First-principles data

DFT-PBE run on Heusler LiPd2Ge [Fm-3m] finished: lowest optical phonon frequency at Γ (imaginary shown as negative) = 121.5 cm-1
LAK run on monoclinic YSc2InN4 [P2/m, #10], +1.5% biaxial strain in the (001) plane finished: E_strained − E_unstrained = 7.313 meV atom⁻¹, mean in-plane stress σ_∥ (positive = tensile) = 6.257 GPa
DFT-PBEsol run on monoclinic HfTa2C3 [C2/m, #12], -3% uniaxial strain along [010] finished: near-Fermi-level density of states (DOS, window half-width ≈ 0.4 eV) = 0.270 states/eV per atom
DFT-PBEsol run on trigonal SnSi3 [P-3m1, #164], -0.5% biaxial strain in the (10-10) plane finished: c-axis lattice parameter = 13.27 Å, calculated density = 3.646 g/cm^3, avg. NN distance r_NN = 2.408 Å, shortest bond length from Si to its first coordination sphere = 2.350 Å, longest Si bond length in the first coordination shell = 2.589 Å, perpendicular strain ε_⊥ along the (10-10) normal = 0.332 %
DFT-PBEsol run on rhombohedral MgZnO2 [R3m, #160], +2.4% biaxial strain in the (0001) plane, other dimensions held finished: m_e* = 0.23 m₀
DFT-PBE run on rhombohedral Li2TaNbO6 [R3, #146], +1% biaxial strain in the (0001) plane finished: cell parameter a = 5.302 Å, c-axis lattice parameter = 14.41 Å, calculated density = 5.446 g/cm^3, avg. NN distance r_NN = 1.970 Å, shortest bond length from Nb to its first coordination sphere = 1.906 Å, longest Nb bond length in the first coordination shell = 2.144 Å
PBE+D4 run on CuS [P42/mmc], +3% uniaxial strain along [110] finished: average volume per atom = 17.7 Å^3/atom; vs experiment: unstrained CuS (P63/mmc): volume 17.01 Å³/atom (diffraction)
DFT-PBE run on monoclinic Ta2Mo2S5Se3 [Pm, #6], -0.5% biaxial strain in the (001) plane finished: computed E_gap = 0.00 eV